With TPSS, we obtain for antiperovskite GaCr₃N (uniaxial strain ε = +1.5% along [111]) a calculated band gap of 0.0 eV.

With DFT-r2SCAN, we obtain for Ni₃CoSi₄ (R3, No. 146) ((0001) in-plane biaxial strain of +3%) a calculated band gap of 0.0 eV.

With DFT-HSE06, we obtain for SnSi3O8 (P3) (on the lattice of GeSi3O8) a calculated band gap of 5.4 eV.

Calculations on BeTe (F-43m, No. 216) with DFT-HSE06 yield a calculated band gap of 2.7 eV. Experiment gives it a band gap of 2.8 eV.

Calculations on NaK₂Cl₃ (P-3m1, No. 164) ((0001) in-plane biaxial strain of +1.2%) with GW (G₀W₀@PBE) yield a calculated band gap of 7.8 eV.

Calculations on Sn₄ZrS₁₀ (P-3m1, No. 164) ((0001) in-plane biaxial strain of -0.8%) with DFT (LDA) yield a calculated band gap of 0.8 eV.

Calculations on Ge₅Si (I-4m2, No. 119) with PW91 (remark: doubtful: the gap is so narrow that the bands may be crossed or inverted) yield a calculated band gap of 0.0 eV.

With GLLB-SC, we obtain for macedonite (TiPbO₃) (uniaxial strain ε = +2.4% along [110]) a calculated band gap of 3.1 eV.

With DFT-PBE, we obtain for HfWO4 (I-4m2) a calculated band gap of 0.0 eV.

Calculations on spinel Sn3N4 (Fd-3m) with rSCAN yield a calculated band gap of 1.0 eV. In the lab, it shows a band gap of 1.55 eV (γ, spinel).

With DFT-HSE06, we obtain for ZrSiO₄ (Cmmm, No. 65) (cell parameters taken from GeSiO₄) a calculated band gap of 2.9 eV. Experimentally, unstrained ZrSiO4 (body-centred tetragonal, I41/amd) has a band gap of 6.5 eV (approximate).

Calculations on AuLi7O4 (R-3m) (at 4 GPa) with PBE0@PBE yield a calculated band gap of 4.8 eV.

With DFT-PBEsol, we obtain for SnGaAg₆ (Pmm2, No. 25) ((001) plane strained biaxially by +3%, remaining dimensions unchanged) a calculated band gap of 0.0 eV.

With HSE06@PBE, we obtain for h-BN (P63/mmc) (+3% uniaxial strain along [11-20]) a calculated band gap of 4.7 eV. In the lab, unstrained BN (hexagonal, P63/mmc) shows a band gap of 6.4 eV (approximate).

With DFT-PBEsol, we obtain for Ba2NiMoSe6 (Fm-3m) (at 6 GPa) a calculated band gap of 0.0 eV.

Calculations on an ultrathin sheet of PtS₂ (biaxial in-plane strain ε = +1%) with DFT-HSE06 yield a calculated band gap of 2.6 eV.

Calculations on TiSiC2 (R3m) with DFT-r2SCAN yield a calculated band gap of 1.6 eV.

With PBE0, we obtain for ZnCdSSe (P3m1, No. 156) (at a pressure of 2 GPa) a calculated band gap of 2.4 eV. Experiment gives Cd0.5Zn0.5S0.5Se0.5 (wurtzite, P63mc) a band gap of 2.43 eV (film, 300 K, optical transmission).

With DFT-PBE, we obtain for In₂S₃ (P6₁, No. 169) a calculated band gap of 1.8 eV. Experimentally, In2S3 (beta, tetragonal, I41/amd) has a band gap of 2.0 eV (single crystal, optical absorption).

Calculations on Ruddlesden-Popper Sr2ZrO4 (I4/mmm) (-0.5% uniaxial strain along [110]) with HSE06@PBE yield a calculated band gap of 5.2 eV.

With DFT-PBEsol, we obtain for an ultrathin sheet of GaInS₂ a calculated band gap of 2.0 eV.

Calculations on ZnBaF₂Cl₂ (R-3m, No. 166) with HSE06@PBE yield a calculated band gap of 5.4 eV.

Calculations on quartz (SiO₂) (P3₁21, No. 152) ((11-20) in-plane biaxial strain of +1%) with DFT (LDA) yield a calculated band gap of 6.1 eV. In the lab, unstrained SiO2 (quartz, P3121) shows a band gap of 9.0 eV (approximate).

With DFT-HSE06, we obtain for GeHf₂O₆ (C222, No. 21) ((100) in-plane biaxial strain of +2%) a calculated band gap of 5.8 eV.

With SCAN, we obtain for InGa2AlO6 (R3) (-0.5% uniaxial strain along [1-100]) a calculated band gap of 3.3 eV.

Calculations on B2 PdAl (uniaxial strain ε = +0.8% along [110]) with DFT-PBE yield a calculated band gap of 0.0 eV.

Calculations on WTaN₂ (Imm2, No. 44) with DFT-r2SCAN yield a calculated band gap of 0.0 eV.

Calculations on CoNiCuAl (P4mm) (on the lattice of IrNiCuAl) with DFT-PBE yield a calculated band gap of 0.0 eV.

Calculations on an ultrathin sheet of ZrHf₃Se₈ (uniaxial ε = +1.5% along the shortest lattice translation) with HSE03 yield a calculated band gap of 1.1 eV.

With r2SCAN+D3(BJ), we obtain for In7GaTe4Se4 (Pm) (+2% uniaxial strain along [100]) a calculated band gap of 0.4 eV.

With GFN1-xTB (tight binding), we obtain for MoW₃Se₈ (Imm2, No. 44) ((001) in-plane biaxial strain of -0.5%) a calculated band gap of 1.2 eV.

With DFT-r2SCAN, we obtain for Ni₃Pt₂Fe₃ (Pmmm, No. 47) a calculated band gap of 0.0 eV.